eskolaite (Cr2O3) by PBE0 => lattice parameter a 4.950 Å, cell parameter along the c axis 13.586 Å [measured: a = 4.93, c = 13.56 Å (corundum)]
CsLu7Se11 (cesium lutetium selenide) in #64 by MS2 => lattice parameter a 15.885 Å, b lattice parameter 13.817 Å, cell parameter along the c axis 19.473 Å [measured: a = 15.849, b = 13.858, c = 19.509 Å (293 K, diffraction, on the paper's own axes)]
AlCaSiN3 in #9 by BLYP => lattice parameter a 9.959 Å, b lattice parameter 5.723 Å, cell parameter along the c axis 5.109 Å, beta 90.05 deg
IrSn2 in Fm-3m by PBEsol => lattice parameter a 6.346 Å [measured: a = 6.338 Å (fluorite type)]
YbTe (ytterbium telluride) in #225 by rVV10 => lattice parameter a 6.313 Å [measured: a = 6.36 Å]
malayaite (SnCaSiO5) by vdW-DF-cx => lattice parameter a 6.680 Å, b lattice parameter 8.937 Å, cell parameter along the c axis 7.153 Å, beta 113.30 deg [measured: a = 6.668 Å (X-ray diffraction, on the paper's own axes)]
cubic TaKO3 by SCAN => lattice parameter a 3.978 Å [measured: a = 3.989 Å (single crystal)]
NaB15 in Imma by BEEF-vdW => lattice parameter a 5.848 Å, b lattice parameter 10.293 Å, cell parameter along the c axis 8.439 Å [measured: a = 5.847, b = 10.298, c = 8.415 Å (diffraction, on the paper's own axes)]
211 MAX phase AlTi2C by HSE06+D3 => lattice parameter a 3.000 Å, cell parameter along the c axis 13.439 Å [measured: a = 3.04, c = 13.6 Å (MAX phase)]
δ-WC by revPBE => lattice parameter a 2.930 Å, cell parameter along the c axis 2.854 Å [measured: a = 2.91, c = 2.84 Å (hexagonal)]
NaV2O4 (sodium vanadium oxide) in #15 by PBE0 => lattice parameter a 11.848 Å, b lattice parameter 5.793 Å, cell parameter along the c axis 5.040 Å, beta 107.23 deg
CuAl2-type FeGe2 by optB88-vdW => lattice parameter a 5.912 Å, cell parameter along the c axis 4.955 Å [measured: a = 5.899, c = 4.941 Å (diffraction)]
2D layered perovskite Cs3Sb2I9 by AM05 => lattice parameter a 8.578 Å, cell parameter along the c axis 10.532 Å [measured: a = 8.407, c = 10.399 Å (layered polymorph, 300 K, powder XRD)]
ThOS in P4/nmm by HSEsol => lattice parameter a 3.931 Å, cell parameter along the c axis 6.695 Å [measured: a = 3.963, c = 6.746 Å (PbFCl type)]
Tl4PbTe3 (thallium lead telluride) in #140 by HSE06 => lattice parameter a 8.928 Å, cell parameter along the c axis 13.348 Å [measured: a = 8.841, c = 13.056 Å (tetragonal, X-ray diffraction)]
LuSi (lutetium silicide) in #63 by LAK => lattice parameter a 4.167 Å, b lattice parameter 10.289 Å, cell parameter along the c axis 3.756 Å [measured: a = 4.15, c = 3.75 Å (on the paper's own axes)]
monoclinic Ga2S3 in Cc by HSE06 => lattice parameter a 11.347 Å, b lattice parameter 6.499 Å, cell parameter along the c axis 7.076 Å, beta 121.17 deg [measured: a = 11.121, b = 6.409, c = 7.012 Å (powder, synchrotron X-ray diffraction, on the paper's own axes)]
monoclinic GeP by optB88-vdW => lattice parameter a 15.465 Å, b lattice parameter 3.686 Å, cell parameter along the c axis 9.330 Å, beta 101.54 deg [measured: a = 15.195, b = 3.634, c = 9.194 Å (single crystal, single-crystal X-ray diffraction, on the paper's own axes)]
β-UO3 in #4 by RPBE (remark: it relaxed far from the starting structure) => lattice parameter a 4.370 Å, b lattice parameter 14.650 Å, cell parameter along the c axis 11.262 Å, beta 84.12 deg
Au2HfAl intermetallic in #225 by PBE+D3 => lattice parameter a 6.550 Å [measured: a = 6.55 Å (Cu2AlMn type, from two-phase alloy of this nominal composition, X-ray powder diffraction)]
B2 IrLu in #221 by rev-vdW-DF2 => lattice parameter a 3.336 Å [measured: a = 3.33 Å (CsCl type)]
La10OSe14 in #142 by AM05 => lattice parameter a 15.789 Å, cell parameter along the c axis 20.861 Å [measured: a = 15.92, c = 21.065 Å (293 K, diffraction)]
γ′-Ni3Al in Pm-3m by PBEsol => lattice parameter a 3.521 Å [measured: a = 3.568 Å (L12)]
hexagonal PbPt by rVV10 => lattice parameter a 4.440 Å, cell parameter along the c axis 5.627 Å [measured: a = 4.258, c = 5.467 Å (anti-NiAs type, 298 K)]
BaEu2ZnO5 in Pnma by PBEsol => lattice parameter a 12.417 Å, b lattice parameter 5.732 Å, cell parameter along the c axis 7.151 Å [measured: a = 12.536, b = 5.791, c = 7.179 Å (diffraction, on the paper's own axes)]
C15 LaPt2 in Fd-3m by revPBE+D3 => lattice parameter a 7.731 Å [measured: a = 7.781 Å (diffraction)]
C15 TaCo2 in Fd-3m by vdW-DF3-opt2 => lattice parameter a 6.676 Å [measured: a = 6.72 Å (β, C15 Cu2Mg type, high-temperature phase)]
Nb3Se5Cl7 in #11 by r2SCAN+rVV10 => lattice parameter a 7.620 Å, b lattice parameter 12.661 Å, cell parameter along the c axis 8.093 Å, beta 106.88 deg
BiAgP2S6 in #2 by PBE+D3 => lattice parameter a 6.370 Å, b lattice parameter 7.096 Å, cell parameter along the c axis 9.480 Å, angle between the b and c axes 91.85 deg, beta 91.67 deg, angle between the a and b axes 95.17 deg [measured: a = 6.383, b = 7.144, c = 9.537 Å (single crystal, 298 K, single-crystal X-ray diffraction, on the paper's own axes)]
Al2Mg3Si3O12 in #230 by BLYP => lattice parameter a 11.644 Å [measured: a = 11.459 Å (garnet, 298 K, X-ray diffraction)]
A15 Nb3Ge by vdW-DF3-opt2 => lattice parameter a 5.129 Å [measured: a = 5.17 Å (A15, prepared from the melt, probably Ge-deficient)]
BeSO4 in #82 by MS2 => lattice parameter a 4.498 Å, cell parameter along the c axis 6.886 Å [measured: a = 4.493, c = 6.894 Å (tetragonal)]